DFT-LDA predicts that GaB2Al3N6 in P31m has a theoretical widest gap near the Fermi level of 4.022 eV and a theoretical gap between filled and empty levels of 4.022 eV.

DFT (PBEsol) gives the neutral Sr self-interstitial (Sr(i)) in SrAl4O7 in C2/c (cell size N_atoms = 24) a theoretical widest gap near the Fermi level of 2.486 eV and a theoretical gap between filled and empty levels of 2.486 eV. Experimentally, SrAl4O7 (C2/c) has an optical gap of 5.11 eV (powder, doped with 15% Dy3+, combustion synthesis, UV absorption).

r2SCAN meta-GGA predicts that an In-for-Ga substitution (InGa) in Sc4GaN5 in R-3m (1 out of 4) has a theoretical widest gap near the Fermi level of 0.785 eV and a theoretical gap between filled and empty levels of 0.785 eV.

HSE03 gives a B-for-Si substitution (BSi) in willemite-II Si3N4 (1 out of 12) a theoretical widest gap near the Fermi level of 4.603 eV, a theoretical gap between filled and empty levels of 0.000 eV, a net spin moment of the cell of 1 μB and a largest spin moment on one atom of 0.089 μB. As measured, undoped Si3N4 (amorphous) has a band gap of 5.0 eV (298 K).

mBJ gives a P-for-Si substitution (PSi) in antifluorite Mg2Si (1 out of 8) a theoretical widest gap near the Fermi level of 0.370 eV and a theoretical gap between filled and empty levels of 0.000 eV. Experiment gives undoped Mg2Si (antifluorite, Fm-3m) a band gap of 0.77 eV (0 K).

HSE06@PBE gives zinc-blende InP in F-43m a theoretical widest gap near the Fermi level of 1.067 eV and a theoretical gap between filled and empty levels of 1.067 eV. In the lab, it shows a band gap of 1.34 eV (zinc blende, 300 K).

r2SCAN meta-GGA predicts that a Ga-for-Sn substitution (GaSn) in SnMgO2 in P2_1/m (1 out of 8) has a theoretical widest gap near the Fermi level of 1.076 eV and a theoretical gap between filled and empty levels of 1.076 eV.

vdW-DF2 gives a neutral Te monovacancy (VTe) in Cd4TeSe3 in P-43m (cell size N_atoms = 32) a theoretical widest gap near the Fermi level of 1.195 eV and a theoretical gap between filled and empty levels of 1.195 eV.

HSE06@PBE predicts that a neutral Ge-on-Si antisite (GeSi) in SiGe in Cmc2_1 (biaxially strained by +2.4% in the (10-10) plane, cell of 32 atoms) has a theoretical widest gap near the Fermi level of 0.637 eV and a theoretical gap between filled and empty levels of 0.637 eV. In the lab, Si0.5Ge0.5 (alloy, amorphous) shows an optical gap of 1.43 eV (film, hydrogenated a-Si,Ge:H, about 50 at.% Ge, magnetron sputtered, Tauc plot).

PBE0@PBE predicts that a neutral Te-on-Se antisite (TeSe) in Zn2SeTe in P-4m2 (cell size N_atoms = 32) has a theoretical widest gap near the Fermi level of 2.662 eV and a theoretical gap between filled and empty levels of 2.662 eV. In the lab, undoped ZnSe0.5Te0.5 (alloy, F-43m) shows a band gap of 2.3 eV.

PBE+D3(BJ) predicts that Si substituting for As in SbAsF6 in Pm (1 in 4) has a theoretical widest gap near the Fermi level of 1.750 eV and a theoretical gap between filled and empty levels of 1.750 eV.

HSE06@PBE gives InGaN2 in R3m a theoretical widest gap near the Fermi level of 1.161 eV and a theoretical gap between filled and empty levels of 1.161 eV. Experiment gives In0.5Ga0.5N (alloy, wurtzite, P63mc) a band gap of 1.75 eV (film, 295 K, optical absorption).